Task: estimate the r2SCAN meta-GGA result for Be2B6O11 (P1).
Answer: G-modulus 171 GPa and elastic modulus 421 GPa

Task: estimate the r2SCAN meta-GGA result for Au7Sn2C (P-31m).
Answer: density ρ 14.27 g cm⁻³, signed distance to the hull of all other phases (positive above) 507 meV atom⁻¹, crystal binding energy relative to isolated atoms 3.35 eV per atom and density of states at the Fermi energy 0.32 per eV per atom

Task: estimate the r2SCAN meta-GGA result for Cu2RhTiO6 (P2_1).
Answer: maximum atomic magnetic moment μ_max 0.56 μ_B, net magnetization 0.00 T, abs((N_↑ − N_↓)/(N_↑ + N_↓)) at EF 0.00 % and E(lowest non-FM order) − E(FM) -48 meV per magnetic atom

Task: estimate the r²SCAN+rVV10 result for CaLaHfB3N6 (P-1).
Answer: ΔHf -1.5 eV per atom

Task: estimate the r2SCAN meta-GGA result for the (100) Mn4Ni2Cu2N surface (I4/mmm).
Answer: specific surface energy 1.6 J m⁻²

Task: estimate the r2SCAN meta-GGA result for BeB2C2 (Pnnm).
Answer: density ρ 2.95 g cm⁻³, signed distance to the hull of all other phases (positive above) 273 meV atom⁻¹ and crystal binding energy relative to isolated atoms 6.17 eV per atom

Task: estimate the r2SCAN meta-GGA result for Fe2Co5Ga (P4/mmm).
Answer: density ρ 8.63 g cm⁻³, signed distance to the hull of all other phases (positive above) 17 meV atom⁻¹, crystal binding energy relative to isolated atoms 4.65 eV per atom and density of states at the Fermi energy 0.53 per eV per atom

Q: What does r²SCAN+rVV10 give for NaSrCd2GeBi (P3m1)?
A: The V/N is 26 Å^3/atom.

Task: estimate the the learned potential PET-MAD, at its own relaxed structure and not DFT's result for bismuth sesquioxide (Pc).
Answer: volume V after geometry optimisation with a machine-learned force field 17.42 Å^3/atom, formation energy ΔEf with structures relaxed and evaluated by a machine-learned interatomic potential -1.208 eV per atom and formation energy with respect to competing phases, with relaxations and energies from the same ML interatomic potential 75 meV atom⁻¹
When Bi2O3 (P-421c) is measured, the volume is 16.91 Å³/atom (diffraction). When Bi2O3 (P21/c) is measured, the formation enthalpy is -577 kJ/mol, or -1.196 eV/atom (298 K).

Q: What does HSE06+D3 give for CuSnP (Pnma)?
A: The V/N is 18 Å^3/atom.

Q: What does r2SCAN meta-GGA give for Ba2Au2Ge15 (I-4)?
A: The ΔHf is -0.2 eV per atom.

Q: What does r²SCAN+rVV10 give for AgC2Sb (P-1)?
A: The ΔHf is 0.0 eV per atom.

Task: estimate the r²SCAN+U+rVV10 result for NiCoSnO5 (Pna2_1).
Answer: ΔHf -1.2 eV per atom

Task: estimate the HSE06+D3 result for AlWO5 (C222_1).
Answer: ΔHf -2.3 eV per atom

Q: What does r2SCAN meta-GGA give for ordered Rb0.5Li0.5NO3 (P2_1)?
A: The V/N is 14 Å^3/atom.

Q: What does SCAN give for perovskite CaTcO3?
A: The V/N is 12 Å^3/atom.
In the lab, it shows a volume of 11.53 Å³/atom (4 K, diffraction).

Task: estimate the r²SCAN+rVV10 result for BeGeW2Te6 (P-1).
Answer: V/N 28 Å^3/atom

Q: What does r2SCAN meta-GGA give for Fe3Rh4Ga (P4_2/mmc)?
A: The ΔHf is -0.4 eV per atom.

Task: estimate the r²SCAN+rVV10 result for MgIrAs2Se6 (P2_1).
Answer: V/N 23 Å^3/atom

Task: estimate the r2SCAN meta-GGA result for Ag2Fe4S7 (P2_1).
Answer: density ρ 3.99 g cm⁻³, signed distance to the hull of all other phases (positive above) 42 meV atom⁻¹ and crystal binding energy relative to isolated atoms 3.91 eV per atom

Task: estimate the r2SCAN meta-GGA result for ZrSi2N4 (P-3m1).
Answer: V/N 11 Å^3/atom

Task: estimate the r²SCAN+U result for Mn6Fe17O32 (P-1).
Answer: V/N 11 Å^3/atom

Q: What does HSE06 hybrid DFT give for Cs2KScF6 (Fm-3m)?
A: The calculated minimum direct band gap is 9.17 eV.

Task: estimate the r²SCAN+rVV10 result for InSb (R-3m).
Answer: bulk modulus B 43 GPa
Experimentally, InSb (phase not stated) has a bulk modulus of 47.9 GPa (77.6 K, from single-crystal elastic constants).

Q: What does r2SCAN meta-GGA give for Rb2BaTe2O8 (R-3m)?
A: The bulk modulus B is 37 GPa.

Q: What does r2SCAN meta-GGA give for Ba2Mn2Ni5ZnGe2As2 (I4/mmm)?
A: The V/N is 19 Å^3/atom.

Q: What does GGA-PBEsol give for the (11-20) Hf2Ti5 surface (R-3m)?
A: The WF is 4.3 eV.

Task: estimate the r2SCAN meta-GGA result for Ba3Sn3Bi4 (Cmmm).
Answer: ΔHf -0.6 eV per atom

Task: estimate the r2SCAN meta-GGA result for the (101) LaCoB4 surface (Pbam).
Answer: WF 3.5 eV

Task: estimate the r²SCAN+rVV10 result for La2Te3 (Pnma).
Answer: calculated Eg 0.4 eV
In experiments on La2Te3 (I-43d), the band gap is 1.4 eV.

Q: What does r2SCAN meta-GGA give for CaCeBiAuO6 (Pm)?
A: The density ρ is 7.90 g cm⁻³, the signed distance to the hull of all other phases (positive above) is 63 meV atom⁻¹ and the crystal binding energy relative to isolated atoms is 5.02 eV per atom.

Q: What does r²SCAN+U fit to orders, Monte Carlo give for Ti2RuO6 (P21/c) (transition: Néel)?
A: The antiferromagnetic ordering temperature T_N by total-energy mapping is 203 K.